Calculated properties

## La2Ag4ZnGa3 (space group P-4m2), neutral La vacancy defect (v_La), 30-atom cell, from the pure elements
BLYP results
remark: doubtful: it includes the strain energy of another functional's geometry
ΔEf: 2.77 eV

## MnFePtNi3 (space group P4mm)
hybrid DFT (HSE06) results
remark: doubtful: it includes the strain energy of another functional's geometry
ΔHf: -0.18 eV/atom

## TaTi4C5 (space group I4/m)
DFT-LDA results
DOS within ~0.2 eV of EF: 0.230 states/eV per atom

## TiNb2Ru3 (space group P4/mmm), (110) surface, 8.6 Å film
r2SCAN+SOC results
remark: doubtful: it includes the strain energy of another functional's geometry
specific surface energy: 2.38 J m⁻²

## YCu2Ga2 (space group P4/nmm)
DFT (r2SCAN) results
DOS within ~0.4 eV of EF: 0.432 states/eV per atom

## BaLaAu4 (space group P6/mmm), (11-20) surface, 4.8 Å film
hybrid DFT (HSE06) results
work function φ: 3.84 eV

## ScNbGe (space group I4/mmm), (001) surface, 22.2 Å film
DFT (r2SCAN) results
average distance from each atom to its closest neighbor: 2.788 angstrom
z_max − z_min of the slab's atomic positions: 19.93 angstrom
minimum atomic pair distance r_min: 2.754 angstrom

## Tl3TiOF5 (space group P1), Sb at the Ti position (Sb_Ti), 1 in 4
hybrid DFT (HSE06) results
lattice constant a: 6.150 angstrom
unit-cell edge length b: 6.366 angstrom
lattice parameter c: 6.710 angstrom
average distance from the dopant site to its 6 nearest neighbors: 2.073 angstrom
per-atom volume change ΔV/V0: 2.542 %

## Mg4Ag4BiSb3 (space group I4mm)
hybrid DFT (HSE06) results
DOS within ~0.4 eV of EF: 0.127 states/eV per atom

## Ti2Ta5 (space group I4/mmm), neutral Ta vacancy defect (v_Ta) (next to 13 Ta and 1 Ti), 35-atom cell
hybrid DFT (HSE06) results
DOS within ~0.4 eV of EF: 1.032 states/eV per atom

## ZrS2Br2 (space group P-1), 2D form, 4 layers
r2SCAN+D3(BJ)-ATM results
cleavage energy: 0.19 J m⁻²

## CsCuCdSe2 (space group C2/m), neutral Cs vacancy, 30-atom cell, from the pure elements
DFT (PBEsol) results
ΔEf: 2.91 eV

## MgLa2N2 (space group I4/mmm), Cd at the Mg position (Cd_Mg), 1 in 5
hybrid DFT (HSE06) results
energy of substitution: 0.31 eV

## Zr3Pd4 (space group R-3), Cu at the Pd position (Cu_Pd) (site 2 of 3), 1 in 16
DFT (r2SCAN) results
energy of substitution: 1.17 eV

## Ti3Se4STe (space group Cm)
r2SCAN+D3(BJ) results
computed electronic band gap: 0.00 eV

## CaMg5ZnCu (space group Imm2)
DFT (r2SCAN) results
incompressibility: 39 GPa

## Ti4C3Bi (space group R-3m), (11-20) surface, 4.7 Å film
DFT-LDA results
remark: doubtful: it includes the strain energy of another functional's geometry
specific surface energy: 2.85 J m⁻²

## K4CdBi2 (space group R-3m), (11-20) surface, 6.1 Å film
hybrid DFT (HSE06) results
computed electronic band gap: 0.92 eV

## Re2SSe3 (space group P-1), 2D form, 1 layer
optB88-vdW results
ionization potential: 5.45 eV

## HfZr2SiC4 (space group P3m1)
DFT (PBEsol) results
onset of the high-absorption region (α ≥ 10/μm): 1.196 eV
reflectance at 589 nm: 39.45 %
index of refraction at 589 nm: 3.689
extinction coefficient k at 589 nm: 1.544
index of refraction at 193 nm: 1.804
extinction coefficient k at 193 nm: 2.312

## MoP (space group P3m1)
DFT (PBEsol) results
DOS within ~0.4 eV of EF: 0.401 states/eV per atom

## γ-GaSe (space group R3m)
r2SCAN+D3(BJ) results
lattice constant a: 3.755 angstrom
lattice parameter c: 24.10 angstrom
expt.: a = 3.755, c = 23.92 Å (γ)

## LaY2ScIn4 (space group R-3m), neutral Sc vacancy defect (v_Sc), 32-atom cell, from the pure elements
r2SCAN+SOC results
ΔEf: 1.24 eV

## NaCl-type HgTe
HISS results
average volume per atom: 27.7 Å^3/atom
expt.: HgTe (F-43m): volume = 33.85 Å³/atom (diffraction)

## YbPt3 (space group Pm-3m), (111) surface, 7.0 Å film
hybrid DFT (HSE06) results
remark: doubtful: it includes the strain energy of another functional's geometry
specific surface energy: 1.27 J m⁻²

## CuMnSnSe4 (space group Imma)
DFT (r2SCAN) results
DOS within ~0.4 eV of EF: 0.296 states/eV per atom
spin polarization ratio near the Fermi energy: 41.81 %
largest atomic spin magnetic moment: 3.751 μ_B

## BaEu2NiO5 (space group Immm), (100) surface, 5.7 Å film
DFT (PBEsol) results
work function φ: 3.19 eV

## NaP, (001) film, about 10 Å thick, with Cs for the outermost Na
hybrid DFT (HSE06) results
computed electronic band gap: 0.79 eV

## CsHg2GaSe4 (space group I222), (010) surface, 12.4 Å film
MS0 results
electron affinity χ: 3.77 eV

## Si4C3Ge (space group Pmc21), neutral Ge vacancy, 32-atom cell, from the pure elements
DFT (r2SCAN) results
ΔEf: 3.03 eV

## Ta8Ag (space group I4/mmm), (110) surface, 13.6 Å film
MS-PBEl results
work function φ: 4.71 eV

## Ba2LaYSe4 (space group P2/m), neutral Ba vacancy (site 2 of 2), 32-atom cell, from the pure elements
PET-MAD-S 1.6 (machine-learned potential) results
ΔEf: 1.66 eV